Computed values

Ca2CeO4 (space group Pbam, #55) was studied in HSE06, where its calculated energy gap equals 4.23 eV.

Lu2V2O7 (space group C2/m, #12) was studied in HSE06, where its calculated energy gap equals 1.19 eV.

Within r2SCANh, ordered Mg0.125Zn0.875Sn2O5 (space group Fmm2, #42) is found to have a calculated energy gap of 2.67 eV.

Within DD-r2SCANH with spin-orbit coupling, wurtzite-stannite CZGS (space group Pmn21, #31) is found to have a calculated energy gap of 1.88 eV. As measured, Cu2ZnGeS4 (Pmn21) has a band gap of 2.07 eV (10 K, polarized absorption).

Within r2SCAN+U, Li2NiSn3O8 (space group R-3m, #166) is found to have a calculated energy gap of 2.54 eV.

Within r2SCAN+rVV10, thallous carbonate (space group C2/m, #12) is found to have a calculated energy gap of 3.03 eV.

Within r2SCANh, WCr11Si24 (space group F222, #22) is found to have a calculated energy gap of 1.08 eV.

Within r2SCANh, Ag2Hf(PO4)2 (space group P-3) is found to have a calculated energy gap of 4.35 eV.

WC-type MoN (space group P-6m2) was studied in r2SCAN, where its calculated energy gap equals 0.00 eV. As measured, MoN (hexagonal, ordered, P63mc) has a band gap of 0 eV (a metal, no gap).

Within HSE06, Na2ZrO3 (space group C2/c) is found to have a calculated energy gap of 5.38 eV.

Within LDA, LaCu4Al2 (space group Pnma, #62) is found to have a calculated energy gap of 0.00 eV.

Na2Ba6Si4O15 (space group P21/c) was studied in HSE06, where its calculated energy gap equals 5.92 eV.

Within r2SCAN, IrNb15N16 (space group Fmm2) (no spin) is found to have a calculated energy gap of 0.00 eV.

AlSb24As7S48 (space group Cm, #8) was studied in r2SCAN+D4, where its calculated energy gap equals 1.64 eV.

Na2CO3 (space group P63/mmc) was studied in HSE06, where its calculated energy gap equals 5.25 eV.

Pb15CdTe16 (space group Im-3m, #229) was studied in HSEsol, where its calculated energy gap equals 0.77 eV.

Ag2HgSnTe2S2 (space group C2, #5) was studied in HSE06, where its calculated energy gap equals 0.75 eV.

Within an optimally tuned hybrid, Ca3NF3 (space group Pm-3m, #221) is found to have a calculated energy gap of 4.29 eV.

Ga7Sn8MoF40 (space group P-1) was studied in HSE06, where its calculated energy gap equals 3.52 eV.

Lu8NiGe3O20 (space group P1) was studied in HSE06, where its calculated energy gap equals 1.78 eV.

CuCdSb (space group F-43m) was studied in HSE06, where its calculated energy gap equals 0.00 eV.

Within DD-r2SCANH with spin-orbit coupling, Ag2HgSiTeSe3 (space group P1) is found to have a calculated energy gap of 1.62 eV.

Within r2SCANh, BaInBi (space group P3m1, #156) is found to have a calculated energy gap of 0.81 eV.

Within r2SCAN, Mg7Hg2 (space group P-3m1, #164) is found to have a calculated energy gap of 0.00 eV.